DFT results

rVV10 predicts that CO2 (P42/mnm) (at 6 GPa) has a volume of 10.9 Å3/atom. When CO2 (Pa-3) at ambient pressure is measured, the volume is 14.82 Å³/atom (150 K, diffraction).

PBEsol predicts that InGaSrS4 (P4/nbm) has a volume of 23.8 Å3/atom.

r²SCAN-L predicts that ZnCo2V (P4/mmm) has a volume of 11.6 Å3/atom.

vdW-DF2 gives AuNCO (Cmcm) a volume of 17.4 Å3/atom.

MACE-MPA-0 (machine-learned potential) gives TlCu3O2 (P2) a volume of 16.7 Å3/atom.

optB88-vdW gives GaRh2CaSi (I4mm) a volume of 17.8 Å3/atom.

PBEsol gives In4Al4SbAs7 (R3m) a volume of 26.2 Å3/atom.

PBEsol predicts that HfZr2Pd (P4/mmm) has a volume of 19.8 Å3/atom.

PET-OMat-S (machine-learned potential) gives GeSiC (P3m1) a volume of 14.3 Å3/atom.

SevenNet-l3i5 (machine-learned potential) gives Rb2PtSe2 (Immm) a volume of 30.6 Å3/atom.

PBEsol predicts that SrAs3 (C2/m) has a volume of 24.2 Å3/atom.

mBEEF gives cubic Al3Ti (+1% biaxial strain in the (001) plane) a volume of 15.6 Å3/atom.

r2SCAN gives Sn2Si3C4Ge (R3m) (at 6 GPa) a volume of 13.9 Å3/atom.

HSE06 gives TiZrHf2O8 (Imm2) a volume of 12.0 Å3/atom.

r2SCAN predicts that AlYLuMg (F-43m) has a volume of 24.0 Å3/atom.

HSE06 predicts that Si5GeSn4 (R3m) (at 1 GPa) has a volume of 25.5 Å3/atom.

r2SCAN gives TaP (I4_1md) (-2.4% uniaxial strain along [110]) a volume of 15.5 Å3/atom.

LDA gives Al3GaAs2PSb (Cm) a volume of 23.1 Å3/atom.

PBEsol predicts that Ba4Ge2SeS7 (P1) has a volume of 27.1 Å3/atom.

r²SCAN0 gives Cd2Sn3O8 (C2/m) (at 6 GPa) a volume of 12.7 Å3/atom.

mBEEF predicts that Na2SrO2 (P-3m1) has a volume of 15.1 Å3/atom.

BEEF-vdW predicts that AlB2-type YB2 (P6/mmm) has a volume of 12.1 Å3/atom. As measured, it has a volume of 11.98 Å³/atom (diffraction).

Stillinger-Weber (force field) predicts that ZnCdSSe (P3m1) (-2.4% biaxial strain in the (0001) plane) has a volume of 23.0 Å3/atom.

PBEsol gives Al6InN7 (R3m) (+1% uniaxial strain along [0001]) a volume of 11.2 Å3/atom.